r2SCAN meta-GGA predicts that cubic SrZrO3 (Pm-3m) has a computed direct band gap of 4.198 eV. DFT (PBE) predicts that HgPbTe2 (R-3m, No. 166) has a DOS within ~0.2 eV of E_F of 0.352 states/eV per atom and an average band velocity magnitude at E_F of 6.149 10⁵ m/s. DFT (PBE) gives VCoB2 (I-4m2) (remark: doubtful: it includes the strain energy of another functional's geometry) a ΔH_f of -0.59 eV/atom. DFT (PBE) predicts that TiHfSr2O6 (Pmm2, No. 25) ([010] axis strained uniaxially by +1%) has an electron effective mass of 1.54 m₀. CHGNet 0.3.0+D3(BJ) (machine-learned potential) gives half-Heusler SnAuSc ([001] axis strained uniaxially by +3%) a lowest q = 0 optical phonon frequency ν_opt (minus sign if imaginary) of 99.71 cm-1. DFT (PBEsol) gives Cs2O6IBr (Cm, No. 8) a ΔH_f of -0.95 eV/atom. DFT (PBE) gives MgZn3O4 (Cm) (+4.5% biaxial strain in the (001) plane) a longest center-to-vertex distance in the O coordination polyhedron of 2.049 Å and an out-of-plane strain normal to (001) of -5.044 %. PET-MAD-S 1.6 (machine-learned potential) gives WZrN (Cm, No. 8) a lowest q = 0 optical phonon frequency ν_opt (minus sign if imaginary) of 90.44 cm-1. In the lab, unstrained BaB6 (Pm-3m) shows a volume of 11.11 Å³/atom (diffraction). AM05 predicts that BaB6 (Pm-3m, No. 221) ((111)-plane biaxial strain: +1.5%) has an average volume per atom of 11.2 A^3/atom. PET-OMAD-S (machine-learned potential) gives Zn3Ag (P-6m2, No. 187) an average volume per atom of 14.6 A^3/atom. r2SCAN meta-GGA gives zinc-blende MnN (F-43m) (-2% biaxial strain in the (110) plane) an energy relative to the unstrained structure of 6.239 meV atom⁻¹ and an average in-plane stress (σ_xx + σ_yy)/2 (tensile > 0) of -5.271 GPa. MS2 gives TiHfN2 (P4/mmm, No. 123) (remark: doubtful: it includes the strain energy of another functional's geometry) a ΔH_f of -1.77 eV/atom. rigid-ion Morse (force field) predicts that MgZnO2 (P3m1) (+1.6% biaxial strain in the (0001) plane) has an energy relative to the unstrained structure of 2.453 meV atom⁻¹ and an average in-plane stress (σ_xx + σ_yy)/2 (tensile > 0) of 1.857 GPa. Experiment gives unstrained PbO (phase not stated) a density of 9.4 g/cm³. rev-vdW-DF2 gives PbO (Pmn21) (+1.5% biaxial strain in the (010) plane) an a-axis lattice constant of 3.581 Å, a lattice constant b of 5.996 Å, a c-axis length of 3.624 Å, a ρ_calc of 9.527 g/cm^3, an average nearest-neighbour interatomic distance of 2.248 Å and a shortest bond length from O to its first coordination sphere of 2.248 Å. When unstrained VOF3 (P21/c) is measured, the volume is 13.02 Å³/atom (183 K, diffraction). PET-OMat-S+D3(BJ) (machine-learned potential) predicts that VOF3 (Pnc2, No. 30) ((100)-plane biaxial strain: -1.5%) has an average volume per atom of 13.3 A^3/atom. HSE06@PBE gives an atomically thin sheet of BiSb5Se9 (uniaxial strain of +2.4% in the sheet plane, transverse to the shortest primitive vector) an electron affinity of 4.80 eV. DFT (PBE) predicts that SiGe9 (Imm2, No. 44) has an average volume per atom of 23.6 A^3/atom. DFT (PBE) gives MgPbGe2N4 (Cm) (at 10 GPa) an a-axis lattice constant of 8.863 Å, a lattice constant b of 5.525 Å, a c-axis length of 5.136 Å, a ρ_calc of 6.866 g/cm^3, an average nearest-neighbour interatomic distance of 1.907 Å and a shortest bond length from Pb to its first coordination sphere of 2.252 Å. DFT (PBE) gives In2GaAlO6 (P-6m2) (+1% biaxial strain in the (0001) plane, other dimensions held) a computed bandgap energy of 1.73 eV. HSE06 hybrid DFT predicts that AlCl3 (C2/m, No. 12) ((001)-plane biaxial strain: -0.75%) has a computed direct band gap of 6.663 eV. PBE+D4 predicts that AgRbO (I4/mmm, No. 139) has a ΔH_f of -0.70 eV/atom. DFT (PBE) predicts that NaLiSe (F-43m) (-2.25% biaxial strain in the (001) plane) has a lowest q = 0 optical phonon frequency ν_opt (minus sign if imaginary) of 196.5 cm-1 and an ε_∞ (isotropic average) of 4.073. DFT-LDA gives B2NAs (P-6m2, No. 187) a computed direct band gap of 0.475 eV. Experimentally, MnNi2Sn (Fm-3m) has a saturation moment per atom of 1.05 μB (L2_1 Heusler). revPBE+SOC predicts that Heusler MnNi2Sn (Fm-3m) has a magnetic moment of 1.02 Bohr magnetons per atom. mBJ gives GaAl2Sc3N6 (Pmm2, No. 25) a computed bandgap energy of 1.91 eV. PET-OMAD-S (machine-learned potential) predicts that SrBa3Si8 (Cmmm, No. 65) ((001)-plane biaxial strain: +0.8%) has an average volume per atom of 24.2 A^3/atom. DFT (PBE) gives FeMnTe2 (P-3m1, No. 164) a magnetic moment of 1.25 Bohr magnetons per atom. r2SCAN meta-GGA gives SnHfMg2O6 (R3, No. 146) an electron effective mass of 0.43 m₀. SCAN gives IrRuO4 (P21/c, No. 14) a DOS within ~0.4 eV of E_F of 0.556 states/eV per atom. rev-vdW-DF2 gives Sc2GeSb2S7 (P-3m1, No. 164) a ρ_calc of 3.901 g/cm^3, an average nearest-neighbour interatomic distance of 2.634 Å, an a-axis lattice constant of 3.807 Å, a c-axis length of 21.38 Å and an average distance from the S site to its first coordination shell of 2.700 Å. In the lab, Co (Fm-3m) shows a density of 8.7 g/cm³ (α, fcc, high-temperature phase) and a = 3.55 Å (fcc (β), 293 K). DFT (PBEsol) gives Co (Fm-3m) a ρ_calc of 9.419 g/cm^3, an average nearest-neighbour interatomic distance of 2.449 Å, an a-axis lattice constant of 3.464 Å and a mean Co-site bond distance (CN = 12) of 2.449 Å. PBE+D3(BJ) predicts that AlB3N3P (P3m1) has a ΔH_f of -0.13 eV/atom.